Calculated properties

* AlSb, (110) surface plane, t$_{film}$ = 6.5 Å: hybrid DFT (HSE06) valence band maximum below the vacuum level 5.32 eV; vs lab value: ionisation energy = 5.22 eV (single crystal, (110) face, 2e+17 carriers per cm³, 300 K, p-type, photoemission threshold)
* ordered Cd$_{0.25}$Zn$_{0.75}$S (P3m1), (11$\bar{2}$0) surface plane, t$_{film}$ = 9.8 Å: PBE+D3(BJ) (remark: doubtful: it includes the strain energy of another functional's geometry) E$_{surf}$ 0.66 J/m2
* NiP (Pbca), (010) surface, 3.4 Å film: WC (remark: doubtful: it includes the strain energy of another functional's geometry) E$_{surf}$ 1.05 J/m2
* beta-AuSe (C2/m): PBE+D3(BJ) unit cell dimension a 7.824 Å, b 3.744 Å, c-axis length 6.466 Å; vs lab value: a = 8.355, b = 3.663, c = 6.262 Å (X-ray diffraction, on the paper's own axes)